crystal & symmetry & case & experiment & method & remark & result \\
\hline
ordered Sn$_{0.6}$Ge$_{0.4}$ & Imm2, orthorhombic & - & - & DFT-PBEsol & - & volume 29.7 Å³ per atom \\
nickel tungsten oxide & P2/c, monoclinic & - & ordered moment 2.25 μB (for Ni, by neutron diffraction, on a single crystal) & HISS & not the ground state & largest spin moment on one atom 1.782 μB \\
Pu$_{2}$Co & P-62m, hexagonal & - & - & SOGGA & - & net magnetic moment 3.41 μB per atom \\
Li$_{2}$BeSiTe$_{4}$ & Ama2, orthorhombic & - & - & DFT-PBEsol & - & energy relative to the I-4 order 139.9 meV/atom \\
C$_{6}$H$_{22}$Br$_{4}$N$_{2}$Sn & P-1, triclinic & at 2 GPa & - & r2SCAN+D3(BJ) & - & mean electron effective mass 1.05 electron masses \\
B8 magnesium telluride & - & - & - & HLE17 & - & hole mass (harmonic mean over directions) 0.392 m_e \\
MoAl2 & I4/mmm & - & - & DFT-r2SCAN & - & volume 15.2 Å³ per atom \\
LaErLi$_{2}$Si$_{2}$ & P-3m1, trigonal & - & - & DFT-PBEsol & - & density 5.025 g/cm³; mean distance to the nearest neighbour 2.741 Å; lattice constant a 4.430 Å; lattice constant c 7.314 Å; mean distance from the Li site to its 3 nearest neighbours 2.568 Å \\
In$_{4}$Te$_{2}$SeS & R3m, rhombohedral & - & - & PET-OMAD-S+D3(BJ) (machine-learned potential) & - & formation energy -0.33 eV per atom \\
Mn2SeTe & Pmmn & - & - & DFT-PBEsol & not the ground state & reflectance at 589 nm 25.12 %; refractive index at 589 nm 2.335; extinction coefficient at 589 nm 1.162; refractive index at 193 nm 1.574; extinction coefficient at 193 nm 1.591 \\
LaPdCuZn & R3m, rhombohedral & - & - & PET-OMat-S (machine-learned potential) & - & volume 20.4 Å³ per atom \\
In$_{2}$Al$_{4}$N$_{3}$As$_{3}$ & P3m1, trigonal & +1.5% shear strain between [0001] and [1-100] & - & DFT-HSE06 & - & theoretical band gap 0.00 eV \\
Pd$_{4}$AuCuSn$_{2}$ & Pmmm, orthorhombic & -1.5% biaxial strain in the (001) plane & - & SOGGA11 & - & volume 16.5 Å³ per atom \\
barium iron tantalate & P4/mmm, tetragonal & P4/mmm order with 33% unlike pairs & - & DFT-PBEsol & - & net magnetic moment 0.41 μB per atom \\
Sr$_{3}$RuFe$_{2}$O$_{9}$ & P-3m1, trigonal & - & - & DFT-r2SCAN & - & volume 11.8 Å³ per atom \\
Mn$_{2}$Rh$_{3}$Ge & P-3m1, trigonal & - & - & DFT-PBEsol & - & density of states within about 0.2 eV of the Fermi level 0.303 states/eV per atom; spin polarisation near the Fermi level 60.22 %; shear modulus (Hill average) 96.28 GPa; Young's modulus (Hill average) 251.8 GPa; elastic constant C11 362.3 GPa; elastic constant C12 158.8 GPa \\
Sn$_{2}$P$_{3}$O$_{10}$ & Cm, monoclinic & - & - & BEEF-vdW & - & theoretical band gap 0.00 eV \\
ordered W$_{0.75}$Mo$_{0.25}$O$_{3}$ & I4mm, tetragonal & - & - & CHGNet 0.3.0 (machine-learned potential) & - & volume 14.5 Å³ per atom \\
W$_{4}$Fe & I4/m, tetragonal & - & - & DFT-r2SCAN & - & formation energy 0.16 eV per atom \\
HfTiSn$_{2}$Se$_{2}$Te$_{6}$ & P1, triclinic & - & - & HSE06+D3(BJ) & - & density of states within about 0.4 eV of the Fermi level 0.249 states/eV per atom \\
TiSi$_{4}$C$_{5}$ & R3m, rhombohedral & +2% uniaxial strain along [1-100] & - & GFN1-xTB (tight binding) & - & volume 11.4 Å³ per atom \\
nitronium nitrate (nitrogen(V) oxide) & - & at 1 GPa & - & GW (G0W0@HSE06) & - & theoretical smallest direct gap 6.222 eV \\
Pt$_{2}$Cu$_{7}$ & P-31m, trigonal & - & - & SevenNet-l3i5 (machine-learned potential) & - & formation energy -0.09 eV per atom \\
SrCaIrPtSn4 & Amm2 & +0.5% biaxial strain in the (001) plane & - & PET-OMat-S (machine-learned potential) & - & energy relative to the unstrained cell 0.446 meV/atom; mean in-plane stress, positive in tension 0.597 GPa \\
KH$_{2}$I & P2$_{1}$/m, monoclinic & - & - & rev-vdW-DF2 & - & volume 30.6 Å³ per atom \\
delafossite silver aluminium oxide & R-3m, rhombohedral & -2.4% uniaxial strain along [1-100], other dimensions held & unstrained AgAlO2 (3-layer polytype, R-3m): band gap 3.2 eV (powder, diffuse reflectance) & DFT-HSE06 & - & theoretical band gap 2.85 eV \\
WCo$_{3}$Al$_{2}$ & P4/mmm, tetragonal & - & - & EAM (force field) & doubtful: it relaxed to a cell whose proportions differ from the given one's by over 8% & shear modulus (Hill average) 39.34 GPa; Young's modulus (Hill average) 106.5 GPa; elastic constant C11 198.8 GPa; elastic constant C12 80.27 GPa; elastic constant C13 116.2 GPa; elastic constant C33 116.5 GPa \\
Zn$_{3}$Hg$_{3}$S$_{5}$Se & P1, triclinic & - & - & DFT-r2SCAN & - & mean electron effective mass 0.11 electron masses \\
YScAl2N4 & I-4m2 & - & - & PET-MAD-S 1.6 (machine-learned potential) & without LO-TO splitting & highest zone-center phonon frequency 679 cm⁻¹ \\
Ba$_{2}$Sr$_{2}$SiGeS$_{8}$ & Pm, monoclinic & - & - & PET-OMAD-S+D3(BJ) (machine-learned potential) & - & shear modulus (Hill average) 18.00 GPa; Young's modulus (Hill average) 46.84 GPa; Poisson's ratio (Hill average) 0.301; longitudinal speed of sound in a polycrystal 3.990 km/s; transverse speed of sound in a polycrystal 2.127 km/s; elastic Debye temperature 245.1 K \\
Ac2HfN2O2 & I4/mmm & - & - & DFT-r2SCAN & - & volume 16.5 Å³ per atom \\
Cu$_{2}$SiSe$_{3}$ & Cc, monoclinic & -1.6% biaxial strain in the (010) plane & - & DFT-r2SCAN & - & hole mass (harmonic mean over directions) 0.308 m_e; energy relative to the unstrained cell 4.587 meV/atom; mean in-plane stress, positive in tension -2.146 GPa \\